DFT results

| crystal | space group | case | theory | magnetic moment [μB per atom] | lab value |
|---|---|---|---|---|---|
| MnSe | P63/mmc | spins parallel | LDA | 1.49 | - |
| FeRhPd₂ | P4/mmm, #123 | - | HSE06 | 1.32 | - |
| GdAu6Si2 | P4/mmm | - | PBEsol | 0.77 | - |
| NpAsS | P4/nmm, #129 | - | r2SCAN | 1.27 | - |
| MnPd₃Ni₁₂ | P4/mmm, #123 | - | WC | 0.74 | - |
| SrNiSb2O6 | R3 | - | r2SCAN | 0.20 | - |
| Mn₂Pd₃Ni | C2/m, #12 | uniaxial [010] strain of -0.8% | AM05 | 1.54 | - |
| Ta₂MnSe₄ | C2/m, #12 | uud state | LDA (VWN) | 0.22 | - |
| LiSc2OsO6 | P21/c | - | HSE06 | 0.30 | - |
| LuVPO | Pmma, #51 | - | HSEsol | 0.00 | - |
| MnCoGe | P6₃/mmc, #194 | uniaxial [112̄0] strain of -2.25% | HSE06 | 1.56 | unstrained MnCoGe (P63/mmc): net moment = 0.927 μB/atom |
| LaCoPtSi₂ | P4/nmm, #129 | with the lattice vectors of LaIrPtSi₂ | BLYP | 0.09 | - |
| ScTiAg₄ | P4/mmm, #123 | with the lattice vectors of ScTiCu₄ | SOGGA | 0.07 | - |
| Nb2MnFeIr2Al2 | P-4m2 | -0.75% biaxial strain in the (001) plane | HSE06 | 0.12 | - |
| Gd₂Ni₂In | P4/mbm, #127 | - | LDA+U+SOC | 2.84 | - |
| Co₄Ni₄N | I4/mmm, #139 | +3.6% [001] uniaxial strain, lateral dimensions fixed | PBEsol | 0.87 | - |
| TiMnCo4Pb2 | P4/nmm | - | PBEsol | 0.88 | - |
| FeNb₂S₆ | Cm, #8 | Cm ordered phase, 56% dissimilar pairs | PBEsol | 0.06 | - |
| NpCuPO | P4/nmm | - | PBEsol+SOC | 0.67 | - |
| L10 CoPt | - | uniaxial [001] strain of +0.5% | PBEsol | 1.09 | unstrained CoPt (P4/mmm): net moment = 1.2 μB/atom |
| ZrTa₂Fe₃ | P4/mmm, #123 | ferromagnetic (100) sheets with alternating magnetization | PBEsol | 0.00 | - |
| HfTa₂VS₈ | P2/m, #10 | - | LDA | 0.12 | - |
| NiRhPdGa | F4̄3m, #216 | (001) in-plane biaxial strain of -1% | TM | 0.24 | - |
| Mn₃Co₄Sn | P4/mmm, #123 | - | SOGGA | 1.63 | - |